## dolomite-type BaB2TiO6, uniaxial strain ε = +3% along [0001]
r2SCAN0 results
calculated smallest direct gap: 5.511 eV

## strontium aluminum niobate (Sr2AlNbO6) in P4/mmm, -1% equibiaxial strain in (100)
r2SCAN results
calculated smallest direct gap: 1.408 eV

## Mg2H2SiO5 in Imm2
PBE0@PBE results
calculated smallest direct gap: 7.229 eV

## SrCaC2O6 in Pmc21, +2.25% equibiaxial strain in (001)
HSE06@PBE results
calculated smallest direct gap: 6.899 eV

## FePI in Pmn21, +2% strain along [010], no Poisson relaxation
HSE06 results
calculated smallest direct gap: 1.345 eV

## hexagonal molybdenum(IV) telluride, 1 GPa
B3PW91 results
calculated smallest direct gap: 2.012 eV
measured: MoTe2 (P63/mmc): smallest direct gap = 1.06 eV (roughly, as the A exciton's energy, at an unstated temperature, by spectroscopic ellipsometry, on exfoliated multilayer flakes)

## ordered PbS0.5Se0.5 in R-3m, uniaxial strain ε = -1.5% along [1-100]
revPBE results
calculated smallest direct gap: 0.500 eV
measured: unstrained PbS0.5Se0.5 (alloy, Fm-3m): band gap = 0.33 eV (300 K)

## ordered MoSe0.5S1.5, nanosheet, uniaxial Δa/a_0 = +1.2%, with a the shortest lattice vector
HSE06@PBE results
calculated smallest direct gap: 2.244 eV

## rock-salt MgSe in Fm-3m
GW (G₀W₀@PBEsol) results
calculated smallest direct gap: 3.817 eV
measured: MgSe (zincblende, F-43m): band gap = 4.0 eV

## YSc4InN6 in C2/m, +2.4% biaxial strain in the (001) plane
HSE06 results
calculated smallest direct gap: 2.477 eV

## ordered InTe0.5S0.5 in Fmmm
r2SCAN results
calculated smallest direct gap: 0.205 eV

## InGa3P3As in Cm
PBE results
calculated smallest direct gap: 0.831 eV

## ordered In0.5Ga0.5N in Cm, uniaxial strain ε = -0.5% along [010]
PBEsol results
calculated smallest direct gap: 0.278 eV
measured: In0.5Ga0.5N (alloy, wurtzite, P63mc): band gap = 1.75 eV (film, 295 K, optical absorption)

## cubic lead(II) titanate in Pm-3m
PBEsol results
calculated smallest direct gap: 1.608 eV

## Ga3AlAs4 in Cm
r2SCAN results
calculated smallest direct gap: 1.207 eV
measured: Ga0.75Al0.25As (alloy, F-43m): band gap = 1.81 eV (film, 300 K, direct, reflectivity)

## GeSi5N8 in Pm, -1.5% uniaxial strain along [010]
PBE+D3 results
calculated smallest direct gap: 4.135 eV